Simulation summary

Task: estimate the WC result for tetragonal Mn$_{2}$NiSi in I4/mmm.
Answer: net magnetization 0.77 Bohr magnetons per atom

Task: estimate the DFT (r2SCAN) result for D022 NbAl$_{3}$ in I4/mmm.
Answer: R(589 nm) 53.13 %, refractive index at a wavelength of 589 nm 4.761, k (589 nm) 2.728, refractive index at a wavelength of 193 nm 1.555 and k (193 nm) 3.364

Task: estimate the rev-vdW-DF2 result for S in C2/c (+4.5% shear strain between [010] and [001]).
Answer: directional harmonic mean hole mass ⟨1/m$_{h}$*⟩⁻¹ 0.387 m_e, strain energy E$_{s}$ 1.928 meV per atom and shearing stress 0.568 GPa

Q: What does r2SCAN+rVV10 give for tetragonal BaMg$_{2}$Au$_{3}$ in P4/mmm?
A: The volume is 21.2 Å³/atom.

Q: What does ωB97X give for orthorhombic MgPbZn$_{2}$Te$_{4}$ in Amm2 (on the lattice of MgCdZn2Te4)?
A: The calculated minimum direct band gap is 5.367 eV.

Q: What does HSE06+D3(BJ) give for tetragonal MnFeSe$_{2}$ in P$\bar{4}$m2 (+3% uniaxial strain along [001])?
A: The calculated energy band gap is 0.00 eV.

Task: estimate the MACE-MPA-0 (machine-learned potential) result for tetragonal Ta$_{4}$RhSi in I422 (remark: without LO-TO splitting).
Answer: highest optical phonon frequency at Γ 363 cm⁻¹

Task: estimate the GLLB-SC result for rhombohedral Y$_{6}$WS$_{12}$ in R$\bar{3}$ (-0.8% biaxial strain in the (0001) plane).
Answer: calculated energy band gap 1.27 eV

Q: What does DFT (r2SCAN) give for Ba2MgUO6 in Fm-3m (+3% biaxial strain in the (111) plane)?
A: The volume is 15.4 Å³/atom.

Q: What does hybrid DFT (HSE06) give for monoclinic Cd$_{4}$GeSiO$_{8}$ in P2/m (+0.8% biaxial strain in the (010) plane)?
A: The calculated minimum direct band gap is 2.313 eV.

Q: What does r2SCAN+rVV10 give for an atomically thin sheet of Mo$_{2}$S$_{2}$SeTe (remark: doubtful: it includes the strain energy of another functional's geometry)?
A: The formation energy is -0.71 eV/atom.

Task: estimate the rVV10 result for C10H12N2 in Cc (at 0.5 GPa).
Answer: calculated minimum direct band gap 2.696 eV

Task: estimate the hybrid DFT (HSE06) result for orthorhombic Y$_{2}$ScIrAl$_{3}$Sn$_{2}$ in Amm2.
Answer: formation energy -0.90 eV/atom

Task: estimate the PET-OMAD-S (machine-learned potential) result for rhombohedral Ca$_{4}$Se$_{3}$ in R$\bar{3}$m.
Answer: volume 28.1 Å³/atom

Task: estimate the optB88-vdW result for C7H3F2N in P21/m (at 1.5 GPa) (remark: doubtful).
Answer: directional harmonic mean hole mass ⟨1/m$_{h}$*⟩⁻¹ 2.912 m_e

Task: estimate the DFT (r2SCAN) result for CaCo2Ga2 in I4/mmm.
Answer: mass per unit volume 6.025 g/cm^3, average nearest-neighbor distance 2.495 Å, length of lattice vector a 4.084 Å, c 9.827 Å and mean bond length between the Ga site and its 4 nearest neighbours 2.322 Å

Q: What does hybrid DFT (HSE06) give for hexagonal Hf$_{2}$Si in P$\bar{6}$2m?
A: The calculated energy band gap is 0.00 eV.

In experiments on unstrained Fe2O3 (hematite, R-3c), the band gap is 2.2 eV.
Q: What does hybrid DFT (HSE06) give for Rh2O3(II)-type Fe$_{2}$O$_{3}$ (-1.5% biaxial strain in the (100) plane)?
A: The calculated energy band gap is 2.15 eV.

Q: What does DFT (PBEsol) give for Sc4PSeS2 in P2/m (-2% biaxial strain in the (100) plane)?
A: The volume is 17.7 Å³/atom.

Q: What does DFT (r2SCAN) give for monoclinic Ga$_{2}$Al$_{2}$N$_{3}$P in Cm (+2% uniaxial strain along [001])?
A: The mean density of states in a window of roughly ±0.2 eV centred on E$_{F}$ is 0.025 states/eV per atom, the strain energy E$_{s}$ is 3.350 meV per atom and the σ$_{uniaxial}$ (tensile > 0) is 4.245 GPa.

Q: What does DFT (PBEsol) give for trigonal In$_{6}$N$_{4}$PAs in P3m1 (+2% biaxial strain in the (0001) plane) (remark: doubtful)?
A: The strain energy E$_{s}$ is 7.330 meV per atom.

Q: What does DFT (PBEsol) give for rhombohedral Ag$_{6}$Pd in R$\bar{3}$?
A: The calculated energy band gap is 0.00 eV.

Q: What does MACE-MPA-0 (machine-learned potential) give for orthorhombic Ni$_{2}$Ge$_{3}$Si in Aem2 (at 6 GPa)?
A: The volume is 14.1 Å³/atom.

Task: estimate the hybrid DFT (HSE06) result for Fe5CoPd2Ni2 in P4/mmm (remark: doubtful: it relaxed to a cell whose proportions differ from the given one's by over 8%).
Answer: net magnetization 2.07 Bohr magnetons per atom

Task: estimate the DFT (r2SCAN) result for La4Y4SnGe3O2 in Amm2.
Answer: length of lattice vector a 6.507 Å, cell length b 6.507 Å, c 16.57 Å, mass per unit volume 6.059 g/cm^3 and average nearest-neighbor distance 2.716 Å

When unstrained Hf2SSe3 (alloy, P-3m1) is measured, the band gap is 1.35 eV (300 K, optical absorption edge).
Task: estimate the hybrid DFT (HSE06) result for trigonal Hf$_{2}$SSe$_{3}$ in P3m1 (-3% biaxial strain in the (0001) plane, other dimensions held).
Answer: calculated energy band gap 0.72 eV

Q: What does PET-MAD-S 1.6 (machine-learned potential) give for orthorhombic GaAlPAs in Pmm2 (-1% biaxial strain in the (001) plane)?
A: The strain energy E$_{s}$ is 1.619 meV per atom and the average in-plane normal stress (+ tensile, − compressive) is -1.196 GPa.

Task: estimate the TPSS result for TiRu3 in Imm2 (on the lattice of CrRu3).
Answer: mean density of states in a window of roughly ±0.2 eV centred on E$_{F}$ 0.898 states/eV per atom and mean Fermi velocity ⟨v$_{F}$⟩ 4.016 10⁵ m/s

Q: What does DFT (PBEsol) give for orthorhombic Cd$_{2}$BiPO$_{6}$ in Cmc2$_{1}$?
A: The calculated energy band gap is 2.55 eV.

Task: estimate the hybrid DFT (HSE06) result for rhombohedral TiNb$_{2}$Ru$_{4}$Al in R$\bar{3}$m (R-3m order with 50% unlike pairs) (remark: doubtful: it includes the strain energy of another functional's geometry).
Answer: energy per atom referenced to the R$\bar{3}$m-ordered phase with 100% unlike pairs 17.27 meV per atom

Q: What does DFT (r2SCAN) give for tetragonal Nb$_{3}$Pt$_{4}$ in I4/mmm?
A: The length of lattice vector a is 3.381 Å, the c is 20.31 Å, the mass per unit volume is 15.14 g/cm^3 and the average nearest-neighbor distance is 2.726 Å.

Q: What does HSE06+D3 give for triclinic Sn$_{6}$H$_{16}$O$_{4}$P$_{2}$ in P$\bar{1}$ (+1.5% biaxial strain in the (100) plane)?
A: The volume is 16.6 Å³/atom.